{"formula": "AlGa3O8Zn2", "sg": "R-3m, rhombohedral", "case": "(0001) biaxial strain, ε_∥ = +3%, ε_⊥ = 0", "xc": "DFT-PBEsol", "remark": "without LO-TO splitting", "highest-frequency Γ mode without LO–TO splitting [cm-1]": 644}
{"formula": "Al4As2InP3", "sg": "I-4m2, tetragonal", "xc": "DFT-PBEsol", "CBM effective mass [mₑ]": 0.38}
{"formula": "AlPtTa", "sg": "F-43m, cubic", "case": "uniaxial strain ε = -3.6% along [110]", "xc": "DFT (LDA)", "elastic strain energy [meV atom⁻¹]": 16.56, "uniaxial tensile stress (negative in compression) [GPa]": -7.867}
{"formula": "β-zirconium monosilicide", "xc": "r²SCAN+SOC", "near-Fermi-level density of states (DOS, window half-width ≈ 0.2 eV) [states/eV per atom]": 0.268}
{"formula": "CsGeSe3", "sg": "P-1, triclinic", "case": "at the lattice parameters of CsSnSe3", "xc": "DFT (r2SCAN)", "average distance from each atom to its closest neighbor [Å]": 2.606, "average distance from the Ge site to its 5 nearest neighbors [Å]": 2.601}
{"formula": "NaSeTeY", "sg": "I212121, orthorhombic", "case": "(001) biaxial strain, ε_∥ = +1.6%, ε_⊥ = 0", "xc": "hybrid DFT (HSE06)", "theoretical lowest direct bandgap [eV]": 3.214}
{"formula": "BeCu2S2Se2Sn", "sg": "C2, monoclinic", "xc": "DFT-PBEsol", "Voigt–Reuss–Hill shear modulus [GPa]": 32.74, "VRH Young's modulus [GPa]": 86.03, "Γ-point frequency of the computational cell's topmost phonon branch [cm-1]": 506.4, "E_mix (ref. BeCu2SnSe4 and BeCu2SnS4, both I-4) [meV atom⁻¹]": 6.964, "Voigt-Reuss-Hill Poisson ratio ν_VRH": 0.314, "longitudinal wave velocity of the polycrystalline aggregate [km/s]": 4.871}
{"formula": "ferroelectric lithium metaniobate", "sg": "R3c, rhombohedral", "xc": "optPBE-vdW", "atomic volume [Å³ per atom]": 11, "experiment": "volume = 10.62 Å³/atom (293 K, diffraction)"}
{"formula": "Sr3GeO5", "sg": "P-43m", "case": "at 15 GPa", "xc": "DFT-PBEsol", "remark": "without LO-TO splitting", "highest-frequency Γ mode without LO–TO splitting [cm-1]": 820}
{"formula": "CdCsLiS2", "sg": "I-4m2, tetragonal", "xc": "DFT (r2SCAN)", "atomic volume [Å³ per atom]": 26}
{"formula": "LaHBr2", "sg": "R3m", "xc": "SCAN", "remark": "doubtful: it includes the strain energy of another functional's geometry", "formation energy from the elements [eV per atom]": -1.9}
{"formula": "B1 strontium monoxide", "case": "uniaxial strain ε = -0.8% along [111]", "xc": "M05", "theoretical energy gap [eV]": 6.0, "experiment": "unstrained SrO (Fm-3m): band gap = 5.8 eV"}
{"formula": "GeZn5", "sg": "C2/m, monoclinic", "xc": "DFT-PBEsol", "theoretical energy gap [eV]": 0.0}
{"formula": "Br2CsK", "sg": "R-3m, rhombohedral", "case": "at 2 GPa", "xc": "hybrid DFT (HSE06)", "theoretical lowest direct bandgap [eV]": 5.718}
{"formula": "AlBiSe2", "sg": "C2/c, monoclinic", "case": "at the lattice parameters of AlBiS2", "xc": "SCAN+rVV10", "near-Fermi-level density of states (DOS, window half-width ≈ 0.4 eV) [states/eV per atom]": 0.112}
{"formula": "GaInSb2", "sg": "R3m, rhombohedral", "xc": "DFT (r2SCAN)", "mass density [g/cm3]": 5.548, "average distance from each atom to its closest neighbor [Å]": 2.716, "a [Å]": 4.487, "lattice parameter c [Å]": 44.10, "average distance from the Sb site to its 4 nearest neighbors [Å]": 2.752}
{"formula": "Pt2Se3Te", "sg": "P3m1, trigonal", "case": "uniaxial strain ε = +2% along [1-100]", "xc": "rVV10", "lowest ω_opt(Γ) (< 0 if imaginary) [cm-1]": 33.06}
{"formula": "MoTaTiW", "sg": "F-43m, cubic", "xc": "PET-OMAD-S (machine-learned potential)", "formation energy from the elements [eV per atom]": -0.1}
{"formula": "RhTiZr", "sg": "P4/nmm, tetragonal", "xc": "hybrid DFT (HSE06)", "elastic constant C33 [GPa]": 206.1, "elastic constant C44 [GPa]": 85.91, "Voigt-Reuss-Hill Poisson ratio ν_VRH": 0.308, "longitudinal wave velocity of the polycrystalline aggregate [km/s]": 5.720, "transverse acoustic velocity v_T in polycrystalline form [km/s]": 3.011, "Θ_D (elastic) [K]": 389.2}
{"formula": "AgGa3", "sg": "P4/mmm, tetragonal", "xc": "DFT (r2SCAN)", "atomic volume [Å³ per atom]": 17}
{"formula": "Hg3MgSeTe3", "sg": "R3m, rhombohedral", "case": "ε_biax = -1.6% in the (0001) plane", "xc": "hybrid DFT (HSE06)", "atomic volume [Å³ per atom]": 33}
{"formula": "As2Lu3S", "sg": "P-3m1, trigonal", "xc": "DFT (r2SCAN)", "near-Fermi-level density of states (DOS, window half-width ≈ 0.2 eV) [states/eV per atom]": 0.229, "unscreened plasma energy averaged over polarisation directions [eV]": 4.539, "basal-plane Drude plasma energy ħω_p [eV]": 4.666, "c-axis Drude plasma frequency [eV]": 4.272, "direction-averaged resistivity scaling figure of merit (ρ_0λ) [10⁻¹⁶ Ω m²]": 21.02, "in-plane ρ_0 × λ (⊥ c) [10⁻¹⁶ Ω m²]": 19.92}
{"formula": "Ge2SeTe", "sg": "R3m, rhombohedral", "case": "ε_biax = +3% in the (0001) plane", "xc": "rev-vdW-DF2", "atomic volume [Å³ per atom]": 28}
{"formula": "Ba2BiF2SbZn2", "sg": "P4mm, tetragonal", "xc": "DFT-PBEsol", "formation energy from the elements [eV per atom]": -1.8}